DFT results

- copper gallium scandium sulfide Cu₂GaScS₄ [I-4, no. 82]: MACE-MPA-0 (machine-learned potential) enthalpy of formation -0.86 eV per atom
- HfAuZn₄ intermetallic [F-43m, no. 216]: PET-MAD-S 1.6 (machine-learned potential) enthalpy of formation -0.10 eV per atom
- Ag₃SbO₄ [P-43n, no. 218]: MACE-MPA-0 (machine-learned potential) enthalpy of formation -0.69 eV per atom
- CaYB₂Se₆ [R-3, no. 148]: BLYP enthalpy of formation -0.99 eV per atom
- barium osmium nitride Ba₂OsN₂ [I4/mmm, no. 139]: LDA (remark: doubtful: it includes the strain energy of another functional's geometry) enthalpy of formation -0.58 eV per atom
- L12 Fe3Al [Pm-3m]: r²SCAN enthalpy of formation -0.18 eV per atom; vs experiment: Fe3Al (Fm-3m): formation enthalpy = -78 kJ/mol (assessed experimental data)
- yttrium nickel thallium germanide Y₂Ni₃TlGe₄ [P-4m2, no. 115]: vdW-DF-cx (remark: doubtful: it includes the strain energy of another functional's geometry) enthalpy of formation -0.49 eV per atom
- ruthenium palladium phosphide RuPdP [F-43m, no. 216]: RPA@r2SCAN enthalpy of formation -0.41 eV per atom
- Ir₃Pt₄Cu intermetallic [P4/mmm, no. 123]: r2SCAN+rVV10 enthalpy of formation 0.06 eV per atom
- Nb₂Ni₇ intermetallic [C2/m, no. 12]: GGA-PBEsol enthalpy of formation -0.29 eV per atom
- BaAg2 [P6/mmm]: r²SCAN enthalpy of formation -0.30 eV per atom
- Co₂Cu₂Ni₃ intermetallic [Cm, no. 8]: GGA-PBEsol enthalpy of formation 0.08 eV per atom
- lithium ruthenium sulfide LiRuS₃ [R-3, no. 148]: r2SCAN+rVV10 (remark: doubtful: it includes the strain energy of another functional's geometry) enthalpy of formation -0.60 eV per atom
- GaB₄NP₄ [R3m, no. 160]: r²SCAN enthalpy of formation -0.12 eV per atom
- zirconium chromium antimonide ZrCrSb [Pnma, no. 62]: HSE enthalpy of formation -0.54 eV per atom
- palladium tin telluride Pd₅SnTe₂ [I4/mmm, no. 139]: OFR2 (remark: doubtful: it includes the strain energy of another functional's geometry) enthalpy of formation -0.44 eV per atom